Simulation summary

As measured, CdTe (F-43m) has a volume of 34.01 Å³/atom (diffraction). We ran PW91 on zinc-blende CdTe and found that its volume per atom is 37 Å³ per atom.
We ran GGA-PBE on the Ti-Ta-Fe compound TiTaFe6 in P6_3/mmc and found that its volume per atom is 13 Å³ per atom.
When the Pd-Au compound PdAu in R-3m (under uniaxial strain of +1.2% in the [1-100] direction) is calculated with GGA-PBE, the volume per atom is 17 Å³ per atom.
We ran SevenNet-0 (machine-learned potential) on Pb2ZrTiO6 in Pmm2 (-1.5% biaxial strain in the (001) plane) and found that its volume per atom is 15 Å³ per atom.